Calculated properties

DFT-PBEsol run on Ca1 Zn2 (Imma, no. 74) finished: a = 4.509 Å, unit-cell parameter b = 7.245 Å, c-axis length = 7.372 Å [experiment: a = 4.591, b = 7.337, c = 7.667 Å (on the paper's own axes)]
HSEsol run on skutterudite cobalt triarsenide finished: a = 8.095 Å [experiment: a = 8.206 Å (skutterudite, 298 K)]